Simulation summary

At the hybrid DFT (HSE06) level, hexagonal lithium borocarbide in P-6m2 shows a bulk modulus B of 161 GPa. Experimentally, RbCuC2 (P4/mmm) has a volume of 24.47 Å³/atom (diffraction). At the DFT (r2SCAN) level, beta-RbCuC2 shows an average volume per atom of 25 Å³/atom. According to DFT (PBEsol), Au substituting for Ag in tetragonal KAgSe in P4/nmm (1 in 8) has a substitutional energy of 0.5 eV. At the DFT (PBEsol) level, the (100) surface of AuAg2 in Immm (7.1 Å film) shows a surface energy σ of 1.2 J/m2. According to DFT (r2SCAN), Li substituting for Pd (site 1 of 2) in tetragonal Fe5PtPd4 in P4/mmm (25% Li) has a density of states within about 0.4 eV of the Fermi energy of 0.657 states/eV per atom, a DOS spin polarization near EF of -59.26 %, a net spin magnetic moment per cell of 16.65 Bohr magnetons and a maximum site-projected spin moment of 3.255 Bohr magnetons. At the DFT (r2SCAN) level, the (11-20) surface of MgPbSe2 in R3m (10.0 Å film) shows a surface energy σ of 0.4 J/m2. According to SCAN+rVV10, rhombohedral Fe2Sb3 in R-3c has a net magnetization of 0.5 μ_B/atom. According to DFT (PBEsol), Y11ScPd2Ni2 in P1 (middle pair) has a defect–defect interaction energy (negative if attractive) of -0.085 eV. At the DFT (r2SCAN) level, orthorhombic MgZnAg4Si2S8 in Amm2 shows a formation energy of -0.7 eV/atom. At the DFT (PBEsol) level, HfZr3Nb in P-1 shows a formation energy of 0.1 eV/atom. According to SCAN, the rhombohedral AuAlS2(11-20) surface in R-3m (12.3 Å film) (remark: doubtful: it includes the strain energy of another functional's geometry) has a surface energy σ of 0.6 J/m2. According to hybrid DFT (HSE06), orthorhombic In2GaN3 in C2221 has a calculated largest energy gap near the Fermi level of 1.122 eV and a calculated occupied-unoccupied gap of 1.122 eV. According to hybrid DFT (HSE06), tetragonal HfZr3O8 in I-42m has an average volume per atom of 11 Å³/atom. According to HSE06+D3(BJ), a freestanding sheet of monoclinic Ga6Se5S in Cm (1 layer) (remark: doubtful) has an orientationally averaged effective hole mass (harmonic average) of 2.929 m0. According to DFT-LDA, In substituting for Zn (site 1 of 2) in β-zinc diphosphide in P21/c (1 in 8) has a substitutional energy of 1.2 eV. According to DFT (r2SCAN), the monoclinic Cu2Ge3O8(100) surface in C2/m (14.4 Å film) (remark: not the ground state) has a maximum site-projected spin moment of 0.709 Bohr magnetons. At the r2SCAN+D3(BJ)-ATM level, Sc substituting for Ti (site 2 of 2) in monoclinic Sr2Ti3O8 in C2/m (1 in 6) (remark: doubtful: it includes the strain energy of another functional's geometry) shows a substitutional energy of 1.8 eV. At the hybrid DFT (HSE06) level, monoclinic La6As3BiSb2 in C2/m shows a calculated electronic band gap of 0.0 eV. At the DFT (r2SCAN) level, Cs substituting for K (site 2 of 3) in monoclinic RbK3Au2P2 in Pm (1 in 12) shows a lattice parameter along the a axis of 6.155 Å, a b of 6.294 Å, a cell length c of 6.328 Å, an average distance from the impurity site to the 15 nearest atoms of 3.751 Å and a relative change in mean atomic volume of 1.646 %. At the DFT (r2SCAN) level, a thin film exposing the (001) face of TiTa2Ge6 (about 14 Å thick ({0001} on the underlying hexagonal axes)) shows a density of states within about 0.2 eV of the Fermi energy of 0.632 states/eV per atom. According to DFT (r2SCAN), the tetragonal Hf4VN4(110) surface in I4/m (19.5 Å film) has a density of states within about 0.2 eV of the Fermi energy of 0.401 states/eV per atom. According to r2SCAN+D3(BJ), Na substituting for Mg (site 1 of 2) in MgSnO2 in Fmm2 (16.7% Na) has a lattice parameter along the a axis of 5.446 Å, a b of 16.25 Å, a cell length c of 9.245 Å, an average distance from the impurity site to the 4 nearest atoms of 2.213 Å and a relative change in mean atomic volume of 2.327 %. According to DFT (PBEsol), Ge substituting for As in tetragonal ZnIn2SnAs4 in I-42m (1 in 16) has a substitutional energy of 1.0 eV. According to MACE-MPA-0 (machine-learned potential), the orthorhombic CaCuP2(001) surface in Cmcm (12.8 Å film) (remark: doubtful: the cells may differ in a second way, such as a distortion that only some of them made, so their differences needn't come from the stated change) has a surface energy σ of 0.3 J/m2. At the r2SCAN+SOC level, the monoclinic SrV3O8(100) surface in C2/m (4.3 Å film) shows a net magnetization of 0.1 μ_B/atom. At the DFT (r2SCAN) level, the (010) surface of La5FeAg2 in Pbam (12.2 Å film) (remark: doubtful: it includes the strain energy of another functional's geometry) shows a surface energy σ of 0.7 J/m2. At the r2SCAN+rVV10 level, a neutral O interstitial in In3Ga2Sb5 in Cm (30-atom cell, from the pure elements) shows an E_form of -1.5 eV. According to DFT-LDA, K2NaAg3C6N6 in P-31m has a calculated largest energy gap near the Fermi level of 2.304 eV and a calculated occupied-unoccupied gap of 2.304 eV. At the hybrid DFT (HSE06) level, the monoclinic GaAlSSe2(010) surface in Cc (23.0 Å film) shows an ionisation energy of 6.6 eV. At the SG4 level, monoclinic Cs2PbZn2S4 in C2/m shows a calculated minimum direct energy gap of 1.821 eV. At the DFT (r2SCAN) level, the (11-20) surface of MgY2CoO6 in R-3 (5.4 Å film) shows a CBM depth below vacuum of 5.3 eV. According to DFT (r2SCAN), Y6C2PS3 in C2/m has a density of states within about 0.4 eV of the Fermi energy of 0.167 states/eV per atom.